DFT results

Crystal  Space group  Case  Method  Remark  Result  experimental value
Ni2AgSn  Amm2  -  SevenNet-0 (machine-learned potential)  doubtful: it relaxed to a cell whose proportions differ from the given one's by over 8%; without LO-TO splitting  highest zone-center phonon 231 cm-1  -
B2 WMo  Pm-3m  -1% biaxial strain in the (001) plane  SevenNet-0 (machine-learned potential)  -  lowest optical phonon at the zone centre (negative if imaginary) 106.3 cm⁻¹  -
BeCd$_{3}$Te$_{4}$  I-42m, No. 121  +3.38% shear strain between [100] and [001]  DFT (r2SCAN)  -  energy relative to the unstrained cell 2.787 meV/atom; shear stress 0.835 GPa  -
Au$_{2}$InNi  I4/mmm, No. 139  -  SevenNet-l3i5 (machine-learned potential)  -  volume 17.3 Å³/atom  -
Ga$_{5}$Ru$_{4}$Zn  P4/mmm, No. 123  -  hybrid DFT (HSE06)  -  formation energy -0.39 eV/atom  -
HI$_{2}$La  R3m, No. 160  -  r2SCAN+D3(BJ)  -  electron effective mass 1.39 m_e  -
Pd$_{6}$TaZn  P4/mmm, No. 123  at 9 GPa  HSE12s  -  volume 14.2 Å³/atom  -
AsF$_{3}$Ge$_{3}$O$_{4}$  R3, No. 146  at 8 GPa  DFT (PBEsol)  -  volume 12.9 Å³/atom  -
Ti$_{2}$V  Fd-3m, No. 227  -  MACE-MPA-0 (machine-learned potential)  -  volume 15.7 Å³/atom  -
cubic SnTe  -  -0.8% uniaxial strain along [001]  HSE12  -  volume 31.7 Å³/atom  unstrained SnTe (Fm-3m): volume = 31.45 Å³/atom (diffraction)
MnAl2Ge  Cmcm  spins ferromagnetic  MS1  -  magnetic moment 0.22 μB/atom  -
antiperovskite InNSc$_{3}$  -  at 1.5 GPa  r2SCAN-L  -  volume 17.4 Å³/atom  InNSc3 (Pm-3m) at ambient pressure: volume = 17.60 Å³/atom (diffraction)
1T-PdSe$_{2}$  -  +2.4% uniaxial strain along [0001]  HSE12s  -  density of states within about 0.2 eV of the Fermi level 0.292 states/eV per atom; mean Fermi velocity 4.641 10⁵ m/s  -
Al$_{2}$In  P-3m1, No. 164  -3% biaxial strain in the (0001) plane, other dimensions held  DFT (PBEsol)  without LO-TO splitting  highest zone-center phonon 273 cm-1  -
Mn$_{3}$PdTi$_{4}$  P4/mmm, No. 123  -  OFR2  -  density of states within about 0.2 eV of the Fermi level 0.606 states/eV per atom; spin polarisation near the Fermi level -54.88 %; largest spin moment on one atom 0.884 μB  -
AlIrU  P-62m, No. 189  -  optPBE-vdW  -  density of states within about 0.2 eV of the Fermi level 1.509 states/eV per atom; spin polarisation near the Fermi level 48.36 %; largest spin moment on one atom 1.647 μB  ordered moment = 0.93 μB (for U, neutron diffraction)
CuBiOTe  P4/nmm  -  DFT-LDA  -  density of states within about 0.2 eV of the Fermi level 0.123 states/eV per atom  -
BaGe$_{7}$P$_{10}$  P1, No. 1  on the lattice of BaSi7P10  DFT (r2SCAN)  -  hole mass (harmonic mean over directions) 0.601 m_e  -
CoCr$_{3}$  Pm-3n, No. 223  -  HSEsol  doubtful  volume 10.8 Å³/atom  -
BaGa$_{2}$InZn  I-4m2, No. 119  on the lattice of BaZnGa2Al  BLYP  -  density of states within about 0.2 eV of the Fermi level 0.289 states/eV per atom  -
ordered InTe$_{0.25}$Se$_{0.25}$S$_{0.5}$  P1, No. 1  Cm order with 60% unlike pairs  r2SCAN+D3(BJ)  -  volume 29.7 Å³/atom  -
C$_{18}$H$_{12}$F$_{4}$  P-1, No. 2  -  r2SCAN+rVV10  doubtful  electron effective mass 1.75 m_e  -
inverse Heusler CoGeMn$_{2}$  -  -  DFT-LDA  -  density of states within about 0.2 eV of the Fermi level 0.853 states/eV per atom; mean Fermi velocity 1.254 10⁵ m/s; spin polarisation near the Fermi level 92.85 %; largest spin moment on one atom 2.459 μB  -
L12 Pd$_{3}$Ti  Pm-3m, No. 221  -  WC+SOC  -  theoretical band gap 0.00 eV  -
ordered Ga$_{2}$S$_{0.5}$Te$_{2.5}$  C2/m, No. 12  -  DFT (PBEsol)  -  density 6.429 g/cm³; mean distance to the nearest neighbour 2.692 Å; lattice constant a 16.85 Å; lattice constant b 3.921 Å; lattice constant c 7.751 Å; β of the conventional cell 106.8 °  -
Cu$_{2}$Ga$_{4}$VZr  P4mm, No. 99  -  DFT (r2SCAN)  -  formation energy -0.23 eV/atom  -
FeLiSe$_{2}$  I4$_{1}$/amd, No. 141  -  DFT (PBEsol)  -  volume 16.9 Å³/atom  -
LiNOSn  Pmmn, No. 59  on the lattice of LiTiNO  DFT (PBEsol)  -  theoretical band gap 2.17 eV  -
GaNiZr  P-62m, No. 189  -  DFT (r2SCAN)  -  lattice constant a 6.848 Å; lattice constant c 3.443 Å; density 7.825 g/cm³; mean distance to the nearest neighbour 2.570 Å  -
HfSc$_{2}$Zn$_{3}$  P4/mmm, No. 123  -  hybrid DFT (HSE06)  -  lowest optical phonon at the zone centre (negative if imaginary) 88.79 cm⁻¹  -
orthorhombic LaTiO3  Pnma  -  DFT (PBEsol)  -  volume 12.1 Å³/atom  volume = 12.52 Å³/atom (diffraction)
Sc2MnCo3  Cmmm  on the lattice of Sc2MnRh3  optB88-vdW  -  density of states within about 0.2 eV of the Fermi level 0.617 states/eV per atom; spin polarisation near the Fermi level 30.69 %; largest spin moment on one atom 3.054 μB  -